Simulation summary

Within PBE, ScNbO4 (scandium niobium oxide) in P-4m2 (remark: doubtful: it includes the strain energy of another functional's geometry) is found to have a formation energy per atom of -2.93 eV per atom.
Within PBEsol, ordered CsCl0.6Br0.4 in Cmmm (remark: without LO-TO splitting) is found to have a highest Γ-point phonon frequency of 135 cm^-1.
In3Au2CuSn6 intermetallic in P-3m1 was studied in revPBE, where its formation energy per atom equals 0.02 eV per atom.
Within r2SCAN, PdIrGeSi in Pm (remark: doubtful: it includes the strain energy of another functional's geometry) is found to have a formation energy per atom of -0.54 eV per atom.
ordered In0.5Ga1.5O3 in Cm (-2% uniaxial strain along [001]) was studied in PBE, where its elastic strain energy equals 1.680 meV/atom and its stress along the uniaxial loading direction (positive for tension) equals -2.250 GPa.
Na3VO4 (sodium vanadium oxide) in I-42m (+2.4% biaxial strain in the (001) plane, other dimensions held) was studied in r2SCAN0, where its computed band gap equals 6.52 eV.
ordered GaP0.5As0.25Sb0.25 in Cm was studied in PBEsol (remark: doubtful: the gap is so narrow that the bands may be crossed or inverted), where its computed lowest direct band-gap energy E_dir equals 0.050 eV.
Within PBE, rhodochrosite (MnCO3) (-1% biaxial strain in the (10-10) plane) is found to have a maximum local spin moment of 4.387 μB, an elastic strain energy of 1.190 meV/atom and a mean in-plane stress (negative in compression) of -1.580 GPa. Experiment gives unstrained MnCO3 (calcite, R-3c) an ordered moment of 5 μB (for Mn).
Within PBEsol, Ge3 Si2 Sn1 in Imm2 (+0.5% uniaxial strain along [001]) (remark: without LO-TO splitting) is found to have a highest Γ-point phonon frequency of 399 cm^-1.
Nb2F (niobium fluoride) in Fmmm was studied in PBEsol, where its transverse acoustic velocity vT in polycrystalline form equals 2.754 km s⁻¹ and its Debye temperature from elastic wave velocities equals 369.1 K.
24R-SiC (+2% biaxial strain in the (0001) plane) was studied in MEAM (force field), where its atomic volume equals 10.7 Å^3/atom. In experiments on unstrained SiC (24-layer polytype, R3m), the volume is 10.37 Å³/atom (diffraction).
Ti5NiAs2 (titanium nickel arsenide) in I4/mcm was studied in PBE, where its atomic volume equals 15.4 Å^3/atom.
Within PET-OMat-S (machine-learned potential), ordered PtGe0.5Si0.5 in Pmma is found to have a shear modulus (VRH average) of 46.96 GPa, a Hill-averaged Young's modulus of 128.0 GPa, a Poisson's ratio νH in the Hill approximation of 0.363, a longitudinal acoustic velocity (polycrystalline average) of 4.106 km s⁻¹, a transverse acoustic velocity vT in polycrystalline form of 1.905 km s⁻¹ and a Debye temperature from elastic wave velocities of 254.8 K.
Within PBEsol, rhombohedral double perovskite Ba2BiTaO6 (+2% biaxial strain in the (0001) plane) (remark: doubtful) is found to have a hole effective mass mh* harmonically averaged over directions of 0.455 mₑ.
AgTaO3 (silver tantalum oxide) in R-3c (+1.5% uniaxial strain along [0001], other dimensions held) was studied in PBEsol (remark: without LO-TO splitting), where its highest Γ-point phonon frequency equals 888 cm^-1.
HgCdSe2 in P63mc was studied in PBEsol, where its atomic volume equals 28.7 Å^3/atom.
ordered Sn0.5Ge0.5 in F-43m was studied in LDA, where its shear modulus (VRH average) equals 37.01 GPa, its Hill-averaged Young's modulus equals 90.89 GPa, its single-crystal elastic constant C11 equals 91.63 GPa, its single-crystal elastic constant C12 equals 37.69 GPa and its single-crystal elastic constant C44 equals 45.75 GPa.
CsAlH4 in I-4m2 (on the lattice of RbAlH4) was studied in rSCAN, where its computed lowest direct band-gap energy E_dir equals 4.633 eV.
orthorhombic tridymite (SiO2) in C222_1 (+1.5% uniaxial strain along [010]) was studied in PBE+D4 (remark: doubtful), where its hole effective mass mh* harmonically averaged over directions equals 2.526 mₑ.
S1 Se1 W1 in P-3m1 (+2.4% biaxial strain in the (0001) plane) was studied in PET-OMat-S+D3(BJ) (machine-learned potential), where its atomic volume equals 19.5 Å^3/atom.
KYIn2Bi2 intermetallic in Pmm2 (at 3 GPa) was studied in PET-OMat-S (machine-learned potential) (remark: doubtful: it relaxed to a cell whose proportions differ from the given one's by over 8%), where its atomic volume equals 29.2 Å^3/atom.
O4 S1 Sn1 in Pnma (at 9 GPa) was studied in HSE06@PBE, where its computed lowest direct band-gap energy E_dir equals 5.045 eV.
Within PBE, CoCu intermetallic in P4/nmm is found to have an atomic volume of 11.5 Å^3/atom.
Fe1 Mn1 O6 Sb1 Sr1 in R3 was studied in PBE (remark: doubtful: the gap is so narrow that the bands may be inverted), where its electron band mass equals 1.61 mₑ.